Calculated properties

rhombohedral Al1 Cu1 O1 Se1 (R3m) by PBE -> formation enthalpy -0.93 eV/atom
AlGa2P2As (I-4m2) by HSE06@PBE -> calculated energy band gap 2.10 eV
trigonal In1 N2 Tl1 (P3m1) by PET-MAD-S 1.6 (machine-learned potential) (remark: without LO-TO splitting) -> highest phonon wavenumber at q = 0 (without LO–TO splitting) 563 1/cm
trigonal Ge2 Pb1 Sn1 Te5 (P3m1) by rev-vdW-DF2 -> atomic volume 30.2 Å^3/atom
dhcp Al, +1.5% shear strain between [1-100] and [11-20] by PET-MAD-S 1.6 (machine-learned potential) -> frequency of the lowest Γ-point optical mode (negative values denote imaginary frequencies) 86.16 1/cm
HgSiO3 (C2/m) by WC -> calculated energy band gap 0.38 eV
orthorhombic Co2 Nb2 Pd7 Zr1 (Pmmn) by PBE -> magnetization M 0.04 μ_B/atom
Zn3PBi (Pmm2) by PBE+D3 (remark: doubtful: it includes the strain energy of another functional's geometry) -> formation enthalpy 0.07 eV/atom
hexagonal ordered Mo₀.₅W₀.₅N (P6̄m2), -1% biaxial strain in the (0001) plane by PBEsol -> lattice parameter a 2.820 Å, unit cell dimension c 11.49 Å, mass density 12.91 g cm⁻³, average distance from each atom to its closest neighbor 2.151 Å, distance from tungsten to the closest atom in its first coordination shell 2.138 Å, longest W bond length in the first coordination shell 2.178 Å
BaHfTi2O7 (Imma), at 4 GPa by r²SCAN (remark: doubtful: the result may have an error that comes from the set-up or the analysis) -> electron band mass 0.95 m0
cubic ordered Mg₀.₇₅Cd₀.₂₅Te (P4̄3m), +2.25% shear strain between [001] and [110] by PBE -> strain-induced change in total energy 0.967 meV atom⁻¹, τ_shear 0.396 GPa
monoclinic Hf2 N6 Ti3 Zr1 (Cm), +1% biaxial strain in the (001) plane by MACE-MPA-0 (machine-learned potential) -> strain-induced change in total energy 3.007 meV atom⁻¹, average in-plane normal stress (+ tensile, − compressive) 4.416 GPa
AlSb (F-43m), +2% biaxial strain in the (001) plane by GW (G0W0@PBE) -> calculated minimum vertical band gap 1.847 eV; vs measured: unstrained AlSb (zincblende, F-43m): smallest direct gap 2.3 eV (295 K, critical point E0, electroreflectance)
B1 ScS by PBEsol -> average DOS within approximately ±0.2 eV of the Fermi level 0.504 states/eV per atom, mean Fermi speed 7.556 10⁵ m/s
cubic C1 Mn3 Sn1 (Pm3̄m) by PBEsol -> lattice parameter a 3.842 Å, mass density 8.655 g cm⁻³, average distance from each atom to its closest neighbor 2.080 Å; vs measured: a = 3.994 Å (cubic antiperovskite, 300 K, powder XRD)
tetragonal O2 Sc2 Se1 (I4/mmm), at 6 GPa by WC -> calculated energy band gap 1.21 eV
tetragonal Bi1 Ga1 Ge1 Se4 (I4̄m2) by PBEsol -> average DOS within approximately ±0.2 eV of the Fermi level 0.302 states/eV per atom
Ga2PSb (P-4m2), +1.5% biaxial strain in the (001) plane, other dimensions held by PET-MAD-S 1.6 (machine-learned potential) -> frequency of the lowest Γ-point optical mode (negative values denote imaginary frequencies) 80.68 1/cm
monoclinic CoGe (C2/m) by PET-OMAD-S (machine-learned potential) -> atomic volume 12.8 Å^3/atom
orthorhombic O5 Sn1 W1 (Pmc2₁) by WC -> directionally averaged hole effective mass (harmonic mean) 4.407 m0
monoclinic Bi1 Sb5 Te9 (Cm), -2.4% biaxial strain in the (001) plane by PBE+D3(BJ) -> longest Te bond length in the first coordination shell 3.194 Å, ε_zz (z normal to the (001) plane) 2.607 %
ferroelectric CsH₂PO₄ by PBE+D3(BJ) -> calculated minimum vertical band gap 5.339 eV
CaF2-type CoSi₂ by PET-OMAD-S (machine-learned potential) -> frequency of the lowest Γ-point optical mode (negative values denote imaginary frequencies) 330.6 1/cm
CuPt-ordered GaAlAs2 (R3m), -2.25% uniaxial strain along [0001], other dimensions held by GFN1-xTB (tight binding) (remark: without LO-TO splitting) -> highest phonon wavenumber at q = 0 (without LO–TO splitting) 340 1/cm